Calculated properties

HISS gives GdPb3 [R-3m] an average volume per atom of 29 Å³ per atom. Experiment gives GdPb3 (Pm-3m) a volume of 28.13 Å³/atom (diffraction).

HSE06 gives RhTeS2 [C2/m] an electronic density of states near the Fermi level (within about 0.2 eV) of 0.244 states/eV per atom, an average Fermi velocity of 7.283 10⁵ m/s, a shear modulus (VRH average) of 14.83 GPa, a Hill-averaged Young's modulus of 42.40 GPa, a ν_H of 0.429 and a polycrystalline longitudinal elastic wave velocity v_l of 4.525 km s⁻¹.

r2SCAN gives ZnSi [P21/m] an electronic density of states near the Fermi level (within about 0.2 eV) of 0.193 states/eV per atom, an unscreened plasma energy averaged over polarisation directions of 4.550 eV and a directionally averaged resistivity–mean free path product of 21.89 10⁻¹⁶ Ω m².

HSE06 gives arsenopyrite-type iridium pernitride (-1.5% uniaxial deformation along [100]) a wavenumber of the lowest-lying optical phonon at the Brillouin zone centre (negative if imaginary) of 185.5 cm^-1.

r2SCAN predicts that Nb3In [Cmmm] (remark: doubtful) has an average Fermi velocity of 4.383 10⁵ m/s.

PET-MAD-S 1.6 (machine-learned potential) gives NiAs-type scandium monotelluride [P63/mmc] (-1% uniaxial deformation along [1-100]) an average volume per atom of 26 Å³ per atom.

PBEsol gives CsSbS2 [R-3m] a Θ_D (elastic) of 246.6 K.

HSE03 gives AgCuZn2 [P4/mmm] an electronic density of states near the Fermi level (within about 0.2 eV) of 0.203 states/eV per atom and an average Fermi velocity of 13.50 10⁵ m/s.

MACE-MPA-0 (machine-learned potential) predicts that Y5GaN6 [P2/m] has a shear modulus (VRH average) of 54.93 GPa, a Hill-averaged Young's modulus of 145.5 GPa, a ν_H of 0.324, a polycrystalline longitudinal elastic wave velocity v_l of 6.019 km s⁻¹, an aggregate shear-wave velocity V_S of 3.071 km s⁻¹ and a Θ_D (elastic) of 422.9 K.

r2SCAN gives SnSiO4 [I-4] (+1.5% biaxial strain in the (001) plane) (remark: without LO-TO splitting) a top zone-centre optical mode of 975 cm^-1.

MACE-MPA-0 (machine-learned potential) gives Sc2InS [R3m] a heat of formation of -1.1 eV/atom.

HSE06 predicts that Cs3LaSc2S6 [Cm] has an aggregate shear-wave velocity V_S of 2.419 km s⁻¹ and a Θ_D (elastic) of 263.6 K.

r2SCAN gives Li3Tl2Br5 [C2/m] ((001)-plane biaxial strain: +0.5%) a wavenumber of the lowest-lying optical phonon at the Brillouin zone centre (negative if imaginary) of 28.44 cm^-1, an average electronic part of the relative permittivity of 3.671 and a polarization-averaged long-wavelength refractive index of 1.916.

optB88-vdW predicts that CsInSe2 [C2/c] has a heat of formation of -0.9 eV/atom.

r2SCAN predicts that Mo3Al [Immm] has a λ_e-ph of 0.636 and an average distance an electron travels between collisions at 300 K of 3.874 nm.

BEEF-vdW predicts that Ba4O3 [P-43m] has a shear modulus (VRH average) of 9.68 GPa, a Hill-averaged Young's modulus of 26.33 GPa, a C11 of 39.44 GPa, a C12 of 27.11 GPa and a C44 of 13.10 GPa.

r2SCAN gives Cs3RbLi2P2 [Pm] (+3% uniaxial strain along [100]) a calculated band gap E_g of 1.4 eV.

HISS gives TiRh5 [Cmmm] (at 15 GPa) a calculated band gap E_g of 0.0 eV.

PBEsol gives HfZrPt4Ni2 [I4/mmm] an average volume per atom of 15 Å³ per atom.

HSE06 predicts that NaZnSO4F [C2/c] has a heat of formation of -1.9 eV/atom.

PBEsol predicts that SbSO [I4/mmm] (+1% uniaxial deformation along [110]) (remark: without LO-TO splitting) has a top zone-centre optical mode of 509 cm^-1.

r2SCAN gives Ni2SnGe3 [Pn-3m] a max. Γ phonon freq. (computed cell) of 256.1 cm^-1 and a NiSn2–NiGe2 mixing energy (Fm-3m endmembers as reference) of 43.72 meV per atom.

r²SCAN+SOC gives Na2TlPS4 [I-42m] a calculated minimum direct energy gap of 2.968 eV.

vdW-DF predicts that AgSn2 [Fm-3m] (remark: doubtful) has an electronic density of states near the Fermi level (within about 0.2 eV) of 0.631 states/eV per atom and an average Fermi velocity of 9.483 10⁵ m/s.

HSE06 predicts that NaAg4Br5 [I4/mmm] ((001)-plane biaxial strain: +0.8%) has a calculated minimum direct energy gap of 3.505 eV, an energy relative to the unstrained structure of 0.452 meV per atom and a half-trace of the in-plane stress tensor (compression negative) of 0.358 GPa.

r2SCAN predicts that Pb3TeO4I2 [Amm2] has a cell parameter a of 5.729 Å, a b-axis lattice constant of 5.749 Å, a lattice parameter c of 13.82 Å, a density of 7.787 g/cm3 and a mean distance to the closest neighbouring atom of 2.456 Å. In experiments on Pb3TeO4I2 (tetragonal), the density is 7.73 g/cm³ (powder, X-ray density).

PBEsol+D3(BJ) gives PbCd4Se5 [Imm2] (+3.6% shear strain between [100] and [010]) an energy relative to the unstrained structure of 0.641 meV per atom and a τ of 0.197 GPa.

r2SCAN predicts that LiHfRhPb [F-43m] has a harmonic average of the effective mass of holes over crystal directions of 0.482 m₀.

rev-vdW-DF2 predicts that SnGeSTe [Pmn21] has an average volume per atom of 27 Å³ per atom.

PET-OMat-S (machine-learned potential) predicts that MgCa2F6 [P-31m] (+1.5% uniaxial deformation along [0001]) has an average volume per atom of 14 Å³ per atom.

r²SCAN+D3(BJ) predicts that In2BiSbS2 [Cm] (-3% uniaxial deformation along [010]) has an average volume per atom of 29 Å³ per atom.

r²SCAN+SOC predicts that RhPt2Zn [Cmmm] ((001)-plane biaxial strain: -4.5%) (remark: doubtful) has an electronic density of states near the Fermi level (within about 0.2 eV) of 0.735 states/eV per atom.